Computed values

Q: What does hybrid DFT (HSE06) give for Ba2Cu2CoO2Se2 (space group I4/mmm) (remark: doubtful)?
A: The calculated energy gap is 1.82 eV.

Q: What does LAK give for MoPt2-type VPt2 (space group Immm) (+2% biaxial strain in (001), no Poisson relaxation)?
A: The calculated energy gap is 0.00 eV.

Task: estimate the r²SCAN+SOC result for Ag4SnSb (space group P4/mmm).
Answer: calculated energy gap 0.00 eV

Task: estimate the rev-vdW-DF2 result for Sr4AsI5 (space group C2/m).
Answer: calculated energy gap 2.23 eV

Q: What does DFT (PBEsol) give for HfNbTi2N4 (space group I4/mmm)?
A: The calculated energy gap is 0.00 eV.

Q: What does hybrid DFT (HSE06) give for ZnAu (space group R-3m) (m/n superlattice, m = 2, n = 2)?
A: The calculated energy gap is 0.00 eV.
Experiment gives ZnAu (CsCl type, Pm-3m) a band gap of 0 eV (a metal, no gap).

Q: What does RS-DDH give for AlSb (space group F-43m) (uniaxial strain ε = +1% along [110])?
A: The calculated energy gap is 1.57 eV.
Measurements on unstrained AlSb (cubic, F-43m) find a band gap of 1.62 eV (298 K).

Task: estimate the optB88-vdW result for CuInSnS4 (space group I-4).
Answer: calculated energy gap 0.50 eV
As measured, CuInSnS4 (I-4) has a band gap of 1.4 eV (nanostructure, UV-vis absorption).

Q: What does hybrid DFT (HSE06) give for BaBi2O4 (space group C2/m)?
A: The calculated energy gap is 2.60 eV.

Task: estimate the WC result for AuAgIn3Sn (space group Pmm2) (at 4.5 gigapascals).
Answer: calculated energy gap 0.00 eV

Q: What does DFT (PBEsol) give for MgZn4Se2Te3 (space group R3m)?
A: The calculated energy gap is 0.63 eV.

Q: What does DSH give for CdZn2In2O6 (space group R3m) ((11-20) plane strained biaxially by -3%)?
A: The calculated energy gap is 2.91 eV.

Task: estimate the hybrid DFT (HSE06) result for ordered HgSe0.5Te0.5 (space group R3m) ((11-20) plane strained biaxially by +4.5%).
Answer: calculated energy gap 0.00 eV

Task: estimate the evGW0@r²SCAN result for Ba2SiO4 (space group I4/mmm).
Answer: calculated energy gap 4.65 eV

Q: What does DSH+SOC give for Hf3N4 (space group C2/m)?
A: The calculated energy gap is 2.08 eV.
As measured, Hf3N4 (I-43d) has a band gap of 2.05 eV (soft X-ray absorption and emission spectroscopy).

Task: estimate the DFT (PBEsol) result for NaLiZrSe3 (space group C2/m) (+1.6% biaxial strain in (001), no Poisson relaxation).
Answer: calculated energy gap 1.11 eV

Q: What does HISS give for Ag4Al3 (space group Immm) (+2% biaxial strain in (001), no Poisson relaxation)?
A: The calculated energy gap is 0.00 eV.

Q: What does DSH give for K2HOCl (space group P2_1/m)?
A: The calculated energy gap is 8.43 eV.

Task: estimate the hybrid DFT (HSE06) result for Sb2SiO5 (space group Cmc21) (remark: doubtful: it relaxed to a cell whose proportions differ from the given one's by over 8%).
Answer: calculated energy gap 4.36 eV

Task: estimate the DFT (PBEsol) result for SrPdAs (space group P6_3/mmc).
Answer: calculated energy gap 0.00 eV

Task: estimate the hybrid DFT (HSE06) result for ordered Sr0.25Ca0.75Cl2 (space group Pm-3m).
Answer: calculated energy gap 6.25 eV

Task: estimate the HISS+SOC result for Ba2LaNbO6 (space group R-3) (-0.8% biaxial strain in the (0001) plane).
Answer: calculated energy gap 5.44 eV

Task: estimate the HISS result for In3Ga2P2Sb3 (space group R3m).
Answer: calculated energy gap 0.00 eV

Q: What does HISS give for BaSrCuSb2 (space group Cmc2_1)?
A: The calculated energy gap is 0.00 eV.

Q: What does DSH give for BaAlSnH (space group P3m1)?
A: The calculated energy gap is 1.02 eV.

Task: estimate the rev-vdW-DF2 result for Sc2ZnIn (space group P4/mmm).
Answer: calculated energy gap 0.00 eV

Q: What does HSE12+SOC give for HfZrTi2N4 (space group Pmm2)?
A: The calculated energy gap is 0.00 eV.

Task: estimate the rVV10 result for CrFeSe2 (space group P-4m2) (remark: not the ground state).
Answer: calculated energy gap 0.00 eV

Q: What does vdW-DF3-opt1 give for NiIn2 (space group Fm-3m) (+2% biaxial strain in the (001) plane)?
A: The calculated energy gap is 0.00 eV.

Task: estimate the TASK result for Sr2PdH4 (space group I4/mmm) (cell parameters taken from Ca2PdH4).
Answer: calculated energy gap 1.57 eV

Q: What does DFT (PBEsol) give for Na2CaPbBr6 (space group R3)?
A: The calculated energy gap is 3.83 eV.

Task: estimate the HISS+SOC result for Cs2CaCd2S4 (space group C2/m) (+2.4% uniaxial strain along [100]).
Answer: calculated energy gap 3.46 eV